Task: estimate the LDA result for Ti4WCu3 (P4/mmm) (remark: doubtful: the smearing may have much effect on the result).
Answer: density of states within about 0.2 eV of the Fermi energy 1.355 states/eV per atom, spin polarisation of the electronic states near the Fermi level -0.25 % and largest on-site spin moment 0.234 μB

Q: What does PET-OMat-S (machine-learned potential) give for Cu3PSe4 (P-43m)?
A: The atomic volume is 21.1 Å3/atom.
In the lab, Cu3PSe4 (Pmn21) shows a volume of 20.39 Å³/atom (diffraction).

Q: What does PET-MAD-S 1.6 (machine-learned potential) give for RbNaTeCl6 (P312)?
A: The elastic modulus C44 is 6.47 GPa, the Poisson's ratio νH in the Hill approximation is 0.338, the longitudinal sound velocity vl (polycrystalline) is 2.651 km/s, the speed of sound (shear waves, polycrystal) is 1.311 km/s and the elastic-constant Debye temperature TD is 135.8 K.

Task: estimate the HSE06 result for Rh2ZnIn (P4/mmm) (+2% biaxial strain parallel to (110)).
Answer: atomic volume 15.2 Å3/atom

Q: What does HISS give for WPt2Ni (I4/mmm)?
A: The density of states within about 0.2 eV of the Fermi energy is 0.391 states/eV per atom, the average Fermi velocity is 5.036 10⁵ m/s, the polycrystalline shear modulus in the Voigt-Reuss-Hill approximation is 137.8 GPa, the Young's modulus (Voigt–Reuss–Hill average) is 362.5 GPa, the elastic modulus C11 is 428.5 GPa and the elastic modulus C12 is 291.1 GPa.

Task: estimate the PBEsol result for KAgC2 (P4/mmm).
Answer: atomic volume 23.5 Å3/atom

Task: estimate the PBEsol result for KNaCa2Br6 (R3).
Answer: B0 22 GPa

Q: What does rev-vdW-DF2 give for In4Sb3Se (I-42m) (remark: doubtful: it includes the strain energy of another functional's geometry)?
A: The formation energy from the elements is -0.10 eV per atom.

Task: estimate the PBEsol result for Ga2PbBr6 (R3).
Answer: hole effective mass mh* harmonically averaged over directions 1.110 m_0

Task: estimate the r2SCAN result for Ti2VAlC2 (P3m1) (in the unit cell of Ti2NbAlC2).
Answer: density of states within about 0.4 eV of the Fermi energy 0.378 states/eV per atom

Task: estimate the PET-OMat-S (machine-learned potential) result for GaNbO4 (F-43m) (ε_[110] = -0.75%, uniaxial).
Answer: atomic volume 25.9 Å3/atom
When unstrained GaNbO4 (C2) is measured, the volume is 12.59 Å³/atom (diffraction).

Q: What does HLE17 give for Sr2CaSe3 (P-3m1) (in the unit cell of Sr2CaS3)?
A: The theoretical direct band gap is 3.471 eV.

Q: What does PBEsol give for Sc3GaAlN5 (R3m) (ε_[0001] = +3%, uniaxial) (remark: without LO-TO splitting)?
A: The top zone-centre optical mode is 732 cm⁻¹.

Q: What does SOGGA give for SnPbSi2O8 (P2/m)?
A: The formation energy from the elements is -1.90 eV per atom.

Task: estimate the HSE06 result for KRbMg2P2 (P4mm).
Answer: theoretical direct band gap 2.396 eV

Task: estimate the PBEsol result for Ba2SrRuS6 (I4/m).
Answer: total magnetic moment per atom 0.05 μ_B/atom

Task: estimate the HISS+SOC result for LuScZnIn (I4/mmm) (+3% biaxial strain in the (110) plane).
Answer: atomic volume 22.3 Å3/atom

Task: estimate the BLYP result for BaZnGa (Imm2) (in the unit cell of SrZnGa).
Answer: theoretical bandgap energy 0.00 eV

Task: estimate the HSE06+D3 result for BI3 (P6_3/m) (under 4 GPa).
Answer: theoretical bandgap energy 3.08 eV

Q: What does r2SCAN give for IrAgCu2 (P4/mmm) (under 2.5 GPa)?
A: The (V − V0)/V0 is -1.393 %.

Task: estimate the PBEsol result for La2Si2O7 (C2/m) (in the unit cell of La2Ti2O7).
Answer: lowest optical-branch frequency at the BZ center (negative for an imaginary mode) 59.14 cm⁻¹, ε∞ (isotropic average) 3.368 and long-wavelength refractive index n∞ averaged over polarisation directions 1.835
In the lab, unstrained La2Si2O7 (phase not stated) shows a refractive index of 1.752 (at 589 nm, least principal value).

Q: What does PBEsol give for NbWSi (Fmmm) (on the lattice of HfWSi)?
A: The λ is 0.860 and the electronic mean free path at room temperature is 2.134 nm.

Q: What does r²SCAN+D3(BJ) give for IBrCl2 (P-1)?
A: The atomic volume is 31.9 Å3/atom.

Task: estimate the PBEsol result for Pt4Ni (I4/m).
Answer: atomic volume 14.2 Å3/atom

Task: estimate the HSE06 result for ordered AlP0.75As0.25 (Amm2) (-3% biaxial strain parallel to (010)).
Answer: theoretical direct band gap 1.634 eV

Task: estimate the rVV10 result for YFI2 (P6_3/mmc) (-3% biaxial strain parallel to (11-20)).
Answer: strain energy 10.17 meV per atom and ⟨σ∥⟩ (tension positive) -2.049 GPa

Q: What does WC give for Pt2GeSi (Cm)?
A: The atomic volume is 16.8 Å3/atom.

Task: estimate the r2SCAN result for Mg2ZnN2 (C2/m).
Answer: lowest optical-branch frequency at the BZ center (negative for an imaginary mode) 107.5 cm⁻¹

Q: What does HSE06 give for Ca2Ir3Si (R-3m)?
A: The B0 is 160 GPa.

Task: estimate the PBEsol+D3(BJ) result for MgK2ZnF6 (Fm-3m).
Answer: formation energy from the elements -2.97 eV per atom

Task: estimate the SevenNet-0 (machine-learned potential) result for Ti3Cu2 (I4/mmm).
Answer: elastic modulus C11 141.7 GPa, elastic modulus C12 145.8 GPa, elastic modulus C13 137.2 GPa, elastic modulus C33 202.4 GPa and elastic modulus C44 63.95 GPa

Q: What does PBEsol give for K2NaVO8 (I-42m)?
A: The theoretical bandgap energy is 1.03 eV.